S (Pm-3m), +1.5% uniaxial strain along [111] / AM05 (remark: doubtful: the k-mesh, or the interpolation on it, may be too coarse) / volume: 16 Å³ per atom [measured: unstrained S (Fddd): volume = 25.52 Å³/atom (diffraction)]
Sc2InAlN4 (P4/mmm) / DFT (PBEsol) / volume: 11 Å³ per atom
SrZrO3 (Imma) / vdW-DF / volume: 15 Å³ per atom [measured: SrZrO3 (Pnma): volume = 13.79 Å³/atom (diffraction)]
YSc4N5 (Immm), +0.8% biaxial strain in the (001) plane / PET-OMAD-S+D3(BJ) (machine-learned potential) / volume: 12 Å³ per atom
Cu2NiSn (Pm), +0.5% uniaxial strain along [100] / DFT (PBEsol) / volume: 13 Å³ per atom [measured: unstrained Cu2NiSn (Fm-3m): volume = 13.26 Å³/atom (diffraction)]
HfWS4 (Cmmm), at 1 GPa / DFT (PBE) / volume: 21 Å³ per atom
α-tin(II) oxide / DFT-LDA / volume: 17 Å³ per atom [measured: volume = 17.48 Å³/atom (diffraction)]
Mg2CdZn3O6 (P3m1) / DFT (PBE) / volume: 11 Å³ per atom